Q: What does PET-OMAD-S (machine-learned potential) give for LiMgIn2 [F-43m] (P = 6 GPa)?
A: The average volume per atom is 19 Å3/atom.

Task: estimate the PET-OMat-S+D3(BJ) (machine-learned potential) result for rocksalt CaSe [Fm-3m].
Answer: average volume per atom 25 Å3/atom

Q: What does PBE+U give for TmEu2Fe6Sn5 [Immm]?
A: The average volume per atom is 20 Å3/atom.

Q: What does DFT-PBEsol give for InGa4As2Sb3 [R3m] (ε_biax = +1% in the (0001) plane)?
A: The average volume per atom is 28 Å3/atom.

Q: What does PBE+D3 give for low cristobalite (SiO2)?
A: The average volume per atom is 14 Å3/atom.
As measured, it has a volume of 14.11 Å³/atom (10 K, diffraction).

Q: What does PET-OMAD-S (machine-learned potential) give for zincblende SiGe?
A: The average volume per atom is 21 Å3/atom.

Task: estimate the PET-MAD-S 1.6 (machine-learned potential) result for NiZnSn8 [C222] (ε_biax = +1.5% in the (100) plane).
Answer: average volume per atom 24 Å3/atom

Q: What does rev-vdW-DF2 give for rhombohedral graphite (C) (relaxed from C2/m)?
A: The average volume per atom is 9 Å3/atom.
In the lab, C (R-3m) shows a volume of 8.74 Å³/atom (diffraction).